| Compound | Space group | Case | lab value | Theory | Remark | Result |
|---|---|---|---|---|---|---|
| Sr₃ScSbSe₃ | P4/mmm | - | - | r2SCAN+rVV10 | - | total magnetic moment per atom 0.00 μB/atom |
| Sc₂Pd₆H | P4/mmm | - | - | r2SCAN | - | total magnetic moment per atom 0.00 μB/atom |
| Tl₃BiAs₂ | P3m1 | - | - | r2SCAN | - | volumetric mass density 9.29 g/cm^3; energy relative to competing phases 46 meV per atom; atomization energy per atom 2.36 eV/atom; density of states at the Fermi level 0.45 per eV per atom |
| RaCuTeF | P4/nmm | - | - | r2SCAN | - | minimum vertical gap Eg,dir of the model's initial r²SCAN bands 1.05 eV |
| BC₂N | Pmm2 | - | - | r2SCAN+D4 | - | volumetric mass density 3.47 g/cm^3; energy relative to competing phases 521 meV per atom |
| ThAg₂ | P6/mmm | - | - | r2SCAN | - | ρ(300 K) for 8 nm × 8 nm wire from r2SCAN 27.8 micro-ohm cm |
| Sr₂Pt₁₀H | Cmmm | - | - | r2SCAN+rVV10 | - | ΔHf -0.50 eV/atom |
| AgAlSnSe₄ | I4̄ | - | AgAlSnSe4 (tetragonal): band gap 1.85 eV | HSE06 | - | calculated minimum direct band gap 2.04 eV; calculated band gap with SOC 1.96 eV |
| Ba2Bi3 | Immm | - | - | PBEsol, quasi-harmonic to first order | - | orientationally averaged linear TEC α at T = 300 K (GGA-PBEsol) 18.6 ppm/K; Grüneisen γ (PBEsol, 300 K) 1.81; αV BT (300 K, PBEsol) 2.00 MPa/K |
| LiPtGe | P63/mmc | - | - | r2SCAN | - | volumetric mass density 10.30 g/cm^3; atomization energy per atom 4.34 eV/atom; density of states at the Fermi level 0.305 per eV per atom |
| Li₂SiF₆ | P3̄1m | spin-restricted | - | r2SCAN | - | calculated minimum direct band gap 9.84 eV |
| CuNbTe2 | P21/m | - | - | r2SCAN+rVV10 | - | total magnetic moment per atom 0.00 μB/atom |
| Li2ZnS2 | P-4m2 | - | - | r2SCAN+rVV10 | - | total magnetic moment per atom 0.00 μB/atom |
| NaCl-type ZrAs | - | - | ZrAs (P63/mmc): volume 20.16 Å³/atom (diffraction) | PBEsol, at 300 K with vibrations | - | mean atomic volume at T = 300 K from the PBEsol functional with lattice vibrations 19.91 Å^3/atom |
| LaCoBeSi₂ | I4̄m2 | - | - | r2SCAN | - | maximum local magnetic moment 1.17 μB; saturation magnetisation μ_0M_s 0.00 T; spin polarization ratio at the Fermi energy (absolute value) 0.0 %; energy of the lowest non-ferromagnetic order relative to the ferromagnetic state -42.9 meV per magnetic atom |
| SrCaTe2O6 | P-1 | - | - | r2SCAN | - | heavier-carrier mean m* 4.75 m₀; ratio of the larger to the smaller of the average electron and hole effective masses 3.21 |
| Ra₂BiAcO₆ | Fm3̄m | - | - | r2SCAN+rVV10 | - | total magnetic moment per atom 0.00 μB/atom |
| Ga2TeS2 | I41md | - | - | HSE06 | - | calculated bandgap 3.02 eV |
| Li3NbOCl5 | P2/m | - | - | r2SCAN+rVV10 | without LO-TO splitting | highest Γ-point phonon frequency 427 cm-1 |
| LiCu₃Be₂ | P4/mmm | - | - | r2SCAN | - | volume per atom 10.6 Å^3/atom |
| Sb₂Te₃ | P3̄m1 | - | - | optB86b-vdW | - | total magnetic moment per atom 0.00 μB/atom |
| KAlGe | P4/nmm | - | - | r2SCAN+rVV10 | - | total magnetic moment per atom 0.00 μB/atom |
| AsTeI | P3m1 | - | - | HSE06 | - | calculated bandgap 1.45 eV |
| V-phase Sc₂AlSi₂ | - | - | - | r2SCAN | - | ΔHf -0.74 eV/atom |
| Zn2PCl | Pna21 | - | - | r2SCAN+rVV10 | - | volumetric mass density 3.80 g/cm^3; energy relative to competing phases 24 meV per atom; atomization energy per atom 2.73 eV/atom |
| HfS₂ | Fd3̄m | - | - | r2SCAN | - | volume per atom 23.1 Å^3/atom |
| GeH2·NH3·H2O | P21 | - | - | G0W0 with the Bethe-Salpeter equation (from r2SCAN) | - | calculated G0W0+BSE optical gap 3.82 eV; lowest G₀W₀-BSE excitation energy at Q = 0 3.84 eV; calculated excitonic binding energy entering the optical bandgap 1.11 eV |
| Nb₄Sn₂CH | P3̄m1 | - | - | r2SCAN | - | volume per atom 15.6 Å^3/atom |
| SrMg₂Al₂ | I4/mmm | - | - | r2SCAN | - | ΔHf -0.15 eV/atom |
| LuPdGe | P6̄2m | - | - | r2SCAN | - | flat-surface absorptance averaged over the solar spectrum 51 %; plasmonic FOM (−Re ε/Im ε) at 633 nm 0.00; optical reflectivity at a wavelength of 633 nm 42 %; daylight transmittance at a film thickness of 10 nm 36 % |
| Ni3MnO4 | Cmmm | double counting: following, kelvin: 600 | - | PBEsol+DMFT at 600 K | - | DMFT magnetic-ion character of the band-edge states (lesser of the two edge values, 0 if there is no gap or a broad band defines it) 0.0 % |
| CrSiTe3 | R-3 | - | - | r2SCAN+rVV10 | - | volume per atom 27.9 Å^3/atom |